First-principles data

Calculations on Ag6Au5 [C2/m] with r2SCAN+rVV10 yield a volume of 17.7 Å³/atom.
Calculations on GaLi4Pd3 [Im-3m] with r2SCAN meta-GGA yield a volume of 13.1 Å³/atom.
Calculations on AsO4PbRb [P21/m] with r2SCAN meta-GGA yield a volume of 19.5 Å³/atom.
With r2SCAN meta-GGA, we obtain for Ag16Cu8RuO4(PO4)7 [P1] a volume of 12.8 Å³/atom.
Calculations on Ga10O19Si2 [Pm] with r2SCAN meta-GGA yield a volume of 12.3 Å³/atom.
Calculations on Sr6GaN5 [P63/mcm] with HSE06 hybrid DFT yield a volume of 20.8 Å³/atom. As measured, it has a volume of 20.85 Å³/atom (173 K, diffraction).
With r2SCAN meta-GGA, we obtain for Ge32Si31Ta [P-43m] a volume of 21.5 Å³/atom.
With r2SCAN meta-GGA, we obtain for In [Fm-3m] a volume of 26.2 Å³/atom. When In (I4/mmm) is measured, the volume is 26.02 Å³/atom (diffraction).